| Formula | Symmetry | Case | Method | Remark | Result | observed |
|---|---|---|---|---|---|---|
| Mo₂WSTe₃Se₂ | Cm | - | rev-vdW-DF2 | - | direction-averaged hole mass m_h (harmonic mean) 1.268 m₀ | - |
| Sn₅Mg | P6̄2m | +1.5% axial strain in the [0001] direction | PET-MAD-S 1.6 (machine-learned potential) | - | volume 26 Å^3/atom | - |
| Ga₃InBAs₅ | Cm | - | DFT (r2SCAN) | - | crystallographic density D_x 5.419 g cm⁻³; mean nearest-neighbour distance 2.329 Å; cell length a 20.46 Å; lattice parameter b 3.922 Å; lattice parameter c 5.634 Å; lattice angle β of the conventional cell 105.9 deg | - |
| Rb₄I₃BrF₄ | Amm2 | - | DFT (r2SCAN) | - | lowest zone-center optical phonon frequency (negative if imaginary) 30.64 1/cm; average high-frequency dielectric constant 2.825; polarization-averaged long-wavelength refractive index 1.681 | - |
| Al₃CoTa₂ | R3̄m | pressurized to 7.5 GPa | DFT (r2SCAN) | - | D(E) averaged from about 0.2 eV below to about 0.2 eV above E_F 0.721 states/eV per atom; isotropically averaged Drude plasma energy 3.518 eV; in-plane Drude plasma frequency 3.417 eV; mean ρ_0 × λ over crystal directions 13.67 10⁻¹⁶ Ω m²; ρλ perpendicular to the c-axis 14.53 10⁻¹⁶ Ω m²; ρλ figure of merit for c-axis transport 12.22 10⁻¹⁶ Ω m² | - |
| ZrIn₂ZnN₄ | I4̄ | constrained to the ZnSc₂ZrN₄ lattice | PBEsol0 | without LO-TO splitting | highest Γ-point phonon frequency 732 1/cm | - |
| AuCs₅O₂Se | P4/mmm | - | DFT (PBEsol) | - | polycrystalline shear modulus in the Voigt-Reuss-Hill approximation 8.25 GPa; Young's modulus (Voigt–Reuss–Hill average) 21.98 GPa; elastic modulus C11 37.76 GPa; elastic modulus C12 8.52 GPa; elastic modulus C13 13.86 GPa | - |
| TaW3V4Ge4 | I4mm | - | MACE-MPA-0 (machine-learned potential) | - | formation energy -0.1 eV atom⁻¹ | - |
| CuLi₅O₄ | C2/m | - | hybrid DFT (HSE06) | - | shortest O–X distance (X in the first shell) 1.840 Å; longest O bond length in the first coordination shell 1.971 Å | - |
| In₂CdAu₉ | P3̄m1 | - | DFT (PBEsol) | without LO-TO splitting | highest Γ-point phonon frequency 143 1/cm | - |
| ordered Ba₀.₅Sr₀.₅PtGa | P3̄m1 | - | hybrid DFT (HSE06) | - | lowest zone-center optical phonon frequency (negative if imaginary) 46.74 1/cm | - |
| ordered Ge₀.₅Si₀.₅O₂ | P222₁ | constrained to the SnSiO₄ lattice | DFT (PBEsol) | - | calculated VBM–CBM gap 3.7 eV | - |
| GaInScN₃ | P3m1 | - | DFT (r2SCAN) | - | formation energy -0.7 eV atom⁻¹ | - |
| AgAu₂Mg₃ | P4/mmm | - | SevenNet-l3i5 (machine-learned potential) | without LO-TO splitting | highest Γ-point phonon frequency 235 1/cm | - |
| ordered YTe₀.₅Se₀.₅ | R3m | -1.5% axial strain in the [112̄0] direction | DFT (r2SCAN) | doubtful | average Fermi velocity 2.937 10⁵ m/s | - |
| NaN₃ | I4/mcm | - | DFT-LDA | - | direction-averaged hole mass m_h (harmonic mean) 1.507 m₀ | - |
| tetragonal CdP₂ | - | - | hybrid DFT (HSE06) | - | calculated E_g (direct) 2.316 eV | band gap = 2.06 eV (single crystal, 300 K) |
| ordered CuGaSe₁.₅S₀.₅ | C2 | - | DFT (r2SCAN) | - | transverse elastic wave velocity in the polycrystal 2.517 km/s; Debye temperature from elastic wave velocities 303.6 K | - |
| Al₃MnTiZrHf | P3m1 | - | DFT (r2SCAN) | doubtful | volume 17 Å^3/atom | - |
| half-Heusler BiFeNb | F4̄3m | - | DFT-LDA | - | average electron effective mass 0.32 m₀ | - |
| ZnSe | - | pressurized to 1 GPa | DFT-LDA | - | volume 21 Å^3/atom | ZnSe (F-43m) at ambient pressure: volume = 22.55 Å³/atom (diffraction) |
| NbTiCAs | P6̄m2 | - | hybrid DFT (HSE06) | - | D(E) averaged from about 0.2 eV below to about 0.2 eV above E_F 0.216 states/eV per atom | - |
| Sn₂SrS₃ | I4/mmm | - | PET-OMAD-S (machine-learned potential) | - | volume 25 Å^3/atom | - |
| ordered InAs₀.₈Sb₀.₂ | R3m | - | r²SCAN0 | - | calculated VBM–CBM gap 0.7 eV | - |
| Ga₂GeO₅ | Cmcm | - | HISS | - | volume 10 Å^3/atom | - |
| CdSnTe₂ | P3m1 | under biaxial strain of +3% in the (0001) plane, other dimensions fixed | r²SCAN+rVV10 | - | calculated E_g (direct) 0.320 eV | - |
| SrCa3Ge4 | Cm | +2% uniaxial strain along [100], other dimensions held | hybrid DFT (HSE06) | - | D(E) averaged from about 0.2 eV below to about 0.2 eV above E_F 0.300 states/eV per atom; ΔE vs. the undeformed cell 2.709 meV/atom; uniaxial normal stress (compression negative) 1.721 GPa | - |
| Lu₃YO₈ | Cm | - | SOGGA11-X | - | calculated E_g (direct) 8.172 eV | - |
| AuRb₂F | R3̄m | - | SevenNet-l3i5 (machine-learned potential) | - | volume 34 Å^3/atom | - |
| NbCrBa₂O₆ | Fm3̄m | - | DFT (r2SCAN) | not the ground state | average electron effective mass 0.63 m₀ | - |
| InZr₃ | P6₃/mmc | - | DFT (PBEsol) | - | formation energy -0.3 eV atom⁻¹ | - |
| TiHfGaAl | Pmmm | - | HISS | - | lowest zone-center optical phonon frequency (negative if imaginary) 150.4 1/cm | - |